Task: estimate the DFT (PBE) result for boron at the silicon position in SiO$_2$ (#70) (1 in 12).
Answer: computed maximum gap around the Fermi energy 5.516 eV and computed energy gap between occupied and unoccupied states 0.028 eV
Experiment gives undoped SiO2 (phase not stated) a band gap of 9.0 eV (indirect).

Task: estimate the DFT (PBE) result for a neutral vacancy on the germanium sublattice in alpha-GeTe (under +1% of biaxial strain in the (0001) plane, 32-atom cell).
Answer: computed maximum gap around the Fermi energy 0.345 eV and computed energy gap between occupied and unoccupied states 0.000 eV
As measured, undoped GeTe (R3m) has an optical gap of 0.5 eV.

Task: estimate the rVV10 result for MoSSe (P-6m2).
Answer: computed maximum gap around the Fermi energy 0.660 eV and computed energy gap between occupied and unoccupied states 0.660 eV
Experiment gives MoSSe (P3m1) an optical gap of 1.68 eV (film, 1 layer, photoluminescence).

Q: What does HSE06@PBE give for a neutral vacancy on the oxygen sublattice (site 5 of 6) in SnSiGeO$_6$ (#1) (27-atom cell)?
A: The computed maximum gap around the Fermi energy is 4.307 eV and the computed energy gap between occupied and unoccupied states is 4.307 eV.

Q: What does PBE0 give for Sr6AlGaN6 (P-6)?
A: The computed maximum gap around the Fermi energy is 2.128 eV and the computed energy gap between occupied and unoccupied states is 2.128 eV.

Task: estimate the HSE06@PBE result for a neutral N vacancy in nitratine (NaNO3) (R-3c) (40-atom cell) (remark: doubtful).
Answer: computed maximum gap around the Fermi energy 3.315 eV

Task: estimate the HSE06 hybrid DFT result for neutral scandium on the antimony site in half-Heusler ScPtSb (24-atom cell).
Answer: computed maximum gap around the Fermi energy 0.658 eV, computed energy gap between occupied and unoccupied states 0.000 eV, total spin moment m$_s$ of the cell 2 μB and largest local magnetic moment (spin contribution) 0.275 μB

Task: estimate the HSE06@PBE result for barium at the strontium position in SrH$_4$O$_3$ (#26) (1 in 4).
Answer: computed maximum gap around the Fermi energy 6.177 eV and computed energy gap between occupied and unoccupied states 6.177 eV

Q: What does DFT (PBE) give for La$_3$YO$_6$ (#156)?
A: The computed maximum gap around the Fermi energy is 3.939 eV and the computed energy gap between occupied and unoccupied states is 3.939 eV.

Q: What does DFT (PBE) give for a neutral In-on-P antisite in InPS4 (I-4) (30-atom cell)?
A: The computed maximum gap around the Fermi energy is 1.903 eV and the computed energy gap between occupied and unoccupied states is 0.000 eV.
Experiment gives undoped InPS4 (I-4) a band gap of 3.44 eV.

Task: estimate the DFT (PBE) result for Si substituting for Hf (site 2 of 2) in Hf3ZrO8 (Pmm2) (1 in 6).
Answer: computed maximum gap around the Fermi energy 3.952 eV and computed energy gap between occupied and unoccupied states 3.952 eV

Task: estimate the HSE06 hybrid DFT result for ScAl$_3$N$_4$ (#221).
Answer: computed maximum gap around the Fermi energy 3.430 eV and computed energy gap between occupied and unoccupied states 3.430 eV